Within full matrix elements in PBEsol, on HSE06's bands, tetragonal BeCd3Te4 (I-42m) (carriers: electrons) is found to have a mobility of electrons from a full-matrix-element calculation of 940 cm2/V·s.
(SF3)(BF4) (P63mc) was studied in r2SCAN+D3, where its net spin moment equals 0.0 μB per atom.
Within r2SCAN meta-GGA, the rhombohedral WYN3 (11-26) surface (R3c) is found to have a surface energy of 1.7 J/m².
The (110) surface of BONH2 (P212121) was studied in r2SCAN+rVV10, where its surface energy equals 0.2 J/m².
Within Meep, on r2SCAN, Sc6SbS4 (Cmcm) is found to have a wire grid polarizer contrast ratio at 365 nm of 13.3 dB and a TM transmittance of the wire-grid polarizer at 365 nm of 65 %.
triclinic AlBe3CuTe5 (P1) was studied in r2SCAN+rVV10, where its net spin moment equals 0.0 μB per atom.
cubic PbSr3S4 (Pm-3m) was studied in r2SCAN+rVV10, where its net spin moment equals 0.0 μB per atom.
Within r2SCAN+D4, monoclinic NbSI2 (C2) is found to have a shear modulus G of 15 GPa and an elastic modulus (E) of 36 GPa.
TiO2-OI (Pbca) was studied in HSE06 hybrid DFT (remark: without LO-TO splitting), where its ω_max(Γ) equals 851 1/cm. Measurements on TiO2 (rutile, P42/mnm) find a highest zone-centre phonon of 826 cm⁻¹ (B2g, highest Raman-active mode).
Within r2SCAN, for the best-conducting or the mean polarisation, CaRhSn2 (Cmcm) (remark: above a zero of ε1 at 1.67 eV that is too damped to count) is found to have a lowest plasmon energy for the most conductive or the average polarisation of 14.65 eV.
Within r2SCAN+rVV10, tetragonal BiZnCsAs (I4/mmm) is found to have a B_0 of 28 GPa.
ScHf3N4 (R-3m) was studied in DFT-LDA, where its formation energy equals -2.2 eV atom⁻¹.
Within r2SCAN meta-GGA, rhombohedral TiPb4Ge3O12 (R3m) is found to have a V/N of 17 Å³ per atom.
smirnite (Bi2O5Te) was studied in HSE06 hybrid DFT, where its calculated minimum vertical gap between the valence and conduction bands equals 3.14 eV. In experiments on Bi2O5Te (Aem2), the band gap is 3.21 eV.
trigonal WMg2BaN4 (P3121) (temperature: 300) was studied in r2SCAN meta-GGA, where its lattice thermal conductivity along the c axis at 300 K (BTE, r2SCAN) equals 8.16 W m-1 K-1.
Within ensemble Monte Carlo (on r2SCAN's valleys corrected by HSE06), hexagonal In2SrP2 (P63/mmc) is found to have an electron drift velocity reduction from E_peak to 2E_peak of 37 %, a peak drift velocity v_p of electrons of 1.18 10⁷ cm/s, a field required for 90% of maximum electron velocity of 10 kV/cm, an electron mobility parallel to the electric field (Monte Carlo) of 1500 cm2/V·s, a field E_p at the maximum of the electron velocity-field characteristic of 14 kV/cm and an electron ⟨E⟩ at 100 kV/cm of 0.366 eV.
ScTiAu4 (P4/mmm) was studied in r2SCAN meta-GGA, where its V/N equals 18 Å³ per atom.
Within HSE06 hybrid DFT, orthorhombic ZnTlKSiTe4 (I222) is found to have a net spin moment of 0.0 μB per atom.
Tm3S2 (P-3m1) was studied in r2SCAN meta-GGA, where its mass density equals 8.42 g/cm^3, its decomposition energy (negative if stable) equals 41 meV per atom and its density of states at the Fermi energy equals 0.51 per eV per atom.
Within HSE06 hybrid DFT, tetragonal TiPbO3 is found to have a net spin moment of 0.0 μB per atom.
monoclinic NbTiO4 (Pc) was studied in r2SCAN+U, where its B_0 equals 185 GPa.
cubic Si11As4 (F-43m) (wavelength: 850, thickness: 600, diameter: 5, bias: 1.2, gap: HSE06, bands: hse06, electron mobility: 1000, hole mobility: 120) was studied in a photodiode's simulation (drift-diffusion from r2SCAN and HSE06, with an input set by hand) (remark: with an input set by hand), where its bandwidth (BW) as a photodiode equals 38.53 GHz, its QE (λ = 850 nm) equals 68 %, its efficiency-bandwidth product equals 26.06 GHz and its J_sat equals 14050.8 A/cm².
Within r2SCAN meta-GGA, the tetragonal Ti2AlAsO8 (110) surface (I-42d) is found to have a valence band maximum below the vacuum level of 7.4 eV.
Within HSE06 hybrid DFT, monoclinic Ir3HoO6 (C2/m) (remark: 4f levels left out) is found to have a calculated minimum vertical gap between the valence and conduction bands of 3.59 eV.